## rutile VO2 (P42/mnm)
DFT (PBE) results
theoretical band gap: 0.00 eV
measured: VO2 (monoclinic): band gap 0.7 eV (semiconducting phase below 68 C)

## tetragonal Li2MgHfO4 (I-4m2, tetragonal)
evGW0 results
theoretical band gap: 6.39 eV

## rhombohedral ordered NaBr1.5Cl0.5 (R-3m, rhombohedral)
DFT (r2SCAN) results
theoretical band gap: 1.91 eV

## cubic Be7BP3 (I2_13, cubic)
DFT (r2SCAN) results
theoretical band gap: 0.13 eV

## cubic MnCoIrSi (F-43m, cubic)
DFT (r2SCAN) results
theoretical band gap: 0.00 eV

## orthorhombic Bi2TeSe2 (Pnma, orthorhombic)
hybrid DFT (HSE06) results
theoretical band gap: 1.20 eV
measured: Bi2TeSe2 (alloy, R-3m): band gap 0.25 eV (ARPES at 10-80 K)

## orthorhombic CsMoCl4 (Cmcm, orthorhombic)
r2SCAN+rVV10 results
theoretical band gap: 1.10 eV

## rock-salt LaSb (Fm-3m)
DFT (r2SCAN) results
theoretical band gap: 0.00 eV
measured: band gap 0 eV (NaCl type, a metal, no gap)

## cubic RbGeBr3 (Pm-3m, cubic)
HSE06+D3 results
theoretical band gap: 0.69 eV
measured: RbGeBr3 (perovskite): band gap 2.74 eV

## orthorhombic K2CuNbSe4 (Fddd, orthorhombic)
an optimally tuned hybrid with spin-orbit coupling results
theoretical band gap: 3.05 eV

## TlMn3O6 (Cm)
r2SCAN+rVV10 results
theoretical band gap: 0.53 eV

## triclinic HfNbI5 (P-1, triclinic)
hybrid DFT (HSE06) results
theoretical band gap: 1.64 eV

## monoclinic BaCu2TiSe4 (P2/c, monoclinic)
HSEsol results
theoretical band gap: 1.76 eV

## hexagonal Li5PS (P6_3/mmc, hexagonal)
hybrid DFT (HSE06) results
theoretical band gap: 2.46 eV

## orthorhombic LiAgSe (Fddd, orthorhombic)
hybrid DFT (HSE06) results
theoretical band gap: 1.35 eV

## Cs3Co2O5 (P212121)
hybrid DFT (HSE06) results
theoretical band gap: 2.74 eV